With r2SCAN, we obtain for zinc oxide (ZnO) in Pbca a calculated maximum gap around the Fermi energy of 1.243 eV and a calculated energy separation between the highest filled and lowest empty states of 1.243 eV. Measurements on ZnO (P63mc) find a band gap of 3.3 eV (298 K).
With optB88-vdW, we obtain for LaInO3 in P63/mmc a calculated maximum gap around the Fermi energy of 2.262 eV and a calculated energy separation between the highest filled and lowest empty states of 2.262 eV.
With HSE06, we obtain for strontium calcium zinc phosphide (SrCaZnP2) in Cmc21 a calculated maximum gap around the Fermi energy of 1.556 eV and a calculated energy separation between the highest filled and lowest empty states of 1.556 eV.
Calculations on KLaGeS4 in P21 with HSE06 yield a calculated maximum gap around the Fermi energy of 3.521 eV and a calculated energy separation between the highest filled and lowest empty states of 3.521 eV. Experiment gives it a band gap of 3.4 eV (monoclinic).
Calculations on lithium-site iridium in α-Li2O (1 of 32 replaced) with LDA yield a calculated maximum gap around the Fermi energy of 1.323 eV and a calculated energy separation between the highest filled and lowest empty states of 0.000 eV. As measured, undoped Li2O (Fm-3m) has a band gap of 8.0 eV.
With PBEsol, we obtain for gallium aluminum phosphide (Ga5Al3P8) in Pmm2 a calculated maximum gap around the Fermi energy of 1.358 eV and a calculated energy separation between the highest filled and lowest empty states of 1.358 eV.
Calculations on tellurium-site antimony (next to 6 Pb) in Pb3SnSe2Te2 in R3m (1 of 8 replaced) with HSE06 yield a calculated maximum gap around the Fermi energy of 0.486 eV and a calculated energy separation between the highest filled and lowest empty states of 0.000 eV.
With r2SCAN+rVV10, we obtain for a neutral Se vacancy (site 2 of 7) in Hf4SSe7 in P3m1 (36-atom cell) a calculated maximum gap around the Fermi energy of 0.610 eV and a calculated energy separation between the highest filled and lowest empty states of 0.000 eV.